Calculated properties

| formula | space group | system | theory | remark | result | experiment |
|---|---|---|---|---|---|---|
| high-temperature clinoenstatite (MgSiO3) | - | under biaxial strain of -3% in the (001) plane | PBE | - | volume 10.7 Å³/atom | unstrained MgSiO3 (Pbca): volume 10.42 Å³/atom (diffraction) |
| wurtzite ZnO | P63mc | -2.4% biaxial strain in the (0001) plane | Tersoff (force field) | - | lowest optical phonon at the zone centre (negative if imaginary) -73.09 cm⁻¹ | - |
| NbTi3O8 | C2/m, #12 | under biaxial strain of +1.2% in the (100) plane | GFN1-xTB (tight binding) | - | volume 9.6 Å³/atom | - |
| Ga2BAs3 | P3m1 | at 1.5 GPa | PBE | - | volume 20.0 Å³/atom | - |
| CuSe | F-43m | on the lattice of CuS | r2SCAN | - | density of states within about 0.2 eV of the Fermi level 0.634 states/eV per atom; mean Fermi velocity 6.458 10⁵ m/s; elastic constant C11 147.7 GPa; elastic constant C12 156.4 GPa; elastic constant C44 1.88 GPa | - |
| Mg4Zn3O7 | R3m, #160 | under biaxial strain of -0.5% in the (0001) plane | PBE | - | volume 9.8 Å³/atom | - |
| FeBr2 | - | isolated sheet, at the lattice parameters of FeCl2 | HSE06 | - | largest spin moment on one atom 3.616 μB | - |
| ordered InP0.5As0.5 | P-4m2, #115 | - | PBEsol | - | lowest optical phonon at the zone centre (negative if imaginary) 55.55 cm⁻¹ | - |
| ScTi2BiO6 | R3, #146 | - | LAK | - | theoretical band gap 0.00 eV | - |
| willemite-II Si3N4 | I-43d | - | LDA | - | mean electron effective mass 0.61 m_e | Si3N4 (amorphous): electron mass 0.5 m_e (film, approximate value) |
| In6S7 | P21/m | - | PBEsol | doubtful: the gap is so narrow that the bands may be crossed or inverted | theoretical smallest direct gap 0.019 eV | band gap 0.64 eV (single crystal, electrical conductivity and Hall coefficient against temperature) |
| Li2BiNbO6 | R-3 | - | vdW-DF | - | volume 12.3 Å³/atom | - |
| m-ZrO2 | - | under uniaxial strain of +2% in the [001] direction | LDA | - | energy relative to the unstrained cell 2.152 meV/atom; uniaxial stress, positive in tension 3.570 GPa | - |
| BiF5 | P6_3/mmc, #194 | - | rev-vdW-DF2 | - | theoretical smallest direct gap 2.026 eV | - |
| wurtzite CdS | P6_3mc, #186 | - | HSE06@PBE | - | theoretical smallest direct gap 2.082 eV | band gap 2.45 eV (298 K) |
| CsLuSeTe | Pmm2, #25 | - | PET-MAD-S 1.6 (machine-learned potential) | - | formation energy -1.47 eV/atom | - |